DFT results

When NiGa2Se4 (space group P-42m) is calculated with PBEsol (remark: without LO-TO splitting), the top optical phonon is 262 cm-1.
We ran PBEsol on CrCdAlF6 (space group P312) (remark: doubtful: it relaxed to a cell whose proportions differ from the given one's by over 8%; without LO-TO splitting) and found that its top optical phonon is 460 cm-1.
We ran PBEsol on AgYGaSn (space group Pmmm) (remark: without LO-TO splitting) and found that its top optical phonon is 198 cm-1.
When BiTaS4 (space group I4_1/a) is calculated with PBEsol (remark: without LO-TO splitting), the top optical phonon is 424 cm-1.
We ran PET-OMAD-S (machine-learned potential) on SbTe5 (space group P2/m) (ε_biax = +2% in the (001) plane) (remark: without LO-TO splitting) and found that its top optical phonon is 135 cm-1.
We ran CHGNet 0.3.0 (machine-learned potential) on InGa3PAs3 (space group R3m) (ε = +3% along [1-100], all other strain components zero) (remark: without LO-TO splitting) and found that its top optical phonon is 192 cm-1.
We ran r2SCAN on KRbCdZn2Se4 (space group Cm) (at the lattice parameters of KRbMgZn2Se4) (remark: without LO-TO splitting) and found that its top optical phonon is 238 cm-1.
When Mg4Zn2S3Se3 (space group P3m1) is calculated with r2SCAN (remark: without LO-TO splitting), the top optical phonon is 388 cm-1.
When Pb3Sn3SeS5 (space group Cm) is calculated with r2SCAN (remark: without LO-TO splitting), the top optical phonon is 237 cm-1.
We ran PBEsol+D3 on CN (space group Pnnm) (ε_biax = -4.5% in the (010) plane) (remark: without LO-TO splitting) and found that its top optical phonon is 1484 cm-1. In the lab, unstrained CN (Pbca) shows a highest zone-centre phonon of 2340 cm⁻¹ (20 K, Raman spectroscopy).
When Nb2Ru (space group I4/mcm) (at the lattice parameters of Nb2Fe) is calculated with HSE06 (remark: without LO-TO splitting), the top optical phonon is 319 cm-1.
When LiSr2PO (space group P4/mmm) is calculated with PBEsol+D3(BJ) (remark: without LO-TO splitting), the top optical phonon is 451 cm-1.